Task: estimate the DFT-PBEsol result for Be2SiO4 (I-42d).
Answer: magnetic moment per atom 0.00 μB per atom

Q: What does the learned potential PET-MAD (on structures that it relaxed and DFT didn't) give for enargite (Cu3AsS4) (ion: Cu, by: vacancy)?
A: The Cu vacancy migration barrier from a machine-learned potential is 0.88 eV and the Cu vacancy migration barrier for 3D diffusion (machine-learning potential) is 0.89 eV.

Task: estimate the DFT-HSE06 result for YAuTe2 (R-3m).
Answer: calculated minimum direct energy gap 2.07 eV

Q: What does B3LYP-D3(BJ) saddle energies with OrbMol vibrations in Eyring rates give for HF/trifluoroacetic acid at 230 °C and 1000 Pa (remark: the pressure is the additive's, beside 1,000 Pa of HF)?
A: The fractional contribution of the additive to the nitride etch rate is 0.89 and the log10 of the selectivity toward nitride is 4.06.

Task: estimate the DFT-r2SCAN result for Ce3Ni2B2N3 (I4/mmm).
Answer: average volume per atom 12.9 Å3/atom
Experimentally, it has a volume of 13.01 Å³/atom (diffraction).

Task: estimate the VASP (PBEsol with hybrid band edges) result for ZnO doped to 10^15 cm⁻³ with silver, grown at 800 °C in 10^−1 bar of hydrogen with the anion chemical potential a fraction 1 of the way from the anion-poor to the anion-rich limit, and subsequently annealed at 750 °C (remark: hydrogen from H2 or its compound with the anion, whichever gives it the lower chemical potential).
Answer: EF (T = 300 K) 1.70 eV, acceptor ionization energy EA 1.80 eV, log₁₀(compensating charge density/cm⁻³) 12.82, log10 dopant solubility [cm^-3] 16.75 and dopant supersaturation -0.378 eV

Q: What does DFT-r2SCAN give for the (110) surface of BaAg2Ge2 (I4/mmm)?
A: The WF is 3.49 eV.

Q: What does r2SCAN+rVV10 give for ThIr3Sn2 (0001) (P6/mmm)?
A: The WF is 4.15 eV.

Task: estimate the DFT-r2SCAN result for TiGeSi (Fdd2).
Answer: magnetic moment per atom 0.00 μB per atom

Task: estimate the DFT-HSE06 result for Li2SiO3 (Cmc2_1).
Answer: calculated minimum direct energy gap 7.50 eV

Q: What does r2SCAN+rVV10 give for Yb4Sb2O (I4/mmm)?
A: The formation enthalpy is -1.83 eV atom⁻¹.

Task: estimate the DFT-r2SCAN result for SrEuO2 (R-3m).
Answer: calculated band gap 0.00 eV